Calculated properties

Within MACE-MPA-0+D3(BJ) (machine-learned potential), a 2D sheet of trigonal Bi1 Br3 in P-31m (2 ML) is found to have a cleaving energy of 0.1 J/m^2.
orthorhombic In4 Se3 in Pnnm was studied in PET-OMat-S+D3(BJ) (machine-learned potential), where its atomic volume equals 27 Å³/atom.
Within DFT-PBEsol, hexagonal Co1 Cu1(11-20) surface in P-6m2 (film 6.2 angstroms in thickness) is found to have a magnetization M of 0.9 μB/atom.
orthorhombic Ag1 Au2 Sn1(001) surface in Cmcm (film 9.9 angstroms in thickness) was studied in PET-MAD-S 1.6 (machine-learned potential), where its specific surface energy equals 0.6 J/m^2.
V substituting for Ti in 1T-TiS2 in P-3m1 (under +1% of biaxial strain in the (0001) plane, 1 in 9) was studied in PBE0, where its calculated maximum gap around the Fermi energy equals 0.612 eV, its calculated electronic gap between occupied and empty levels equals 0.000 eV, its M_tot per cell equals 1 μB and its maximum spin magnetic moment on a single atom equals 1.335 μB. In experiments on TiS2 (P-3m1), the band gap is 0.3 eV (give or take 0.1, an indirect gap, at an unstated temperature, by angle-resolved photoemission, on a nearly stoichiometric sample).
The (100) surface of Mg2SnSiN4 in I-4 (7.1 Å film) was studied in DFT-PBEsol, where its E_vac − E_F equals 5.4 eV.
Rb2N2O3Se3 in Pm was studied in SevenNet-l3i5 (machine-learned potential), where its E_form equals -0.4 eV per atom.
Within r2SCAN+rVV10, a 2D sheet of 3R-MoSSe in R3m (1 layer thick) (remark: doubtful) is found to have a CBM depth below vacuum of 3.7 eV.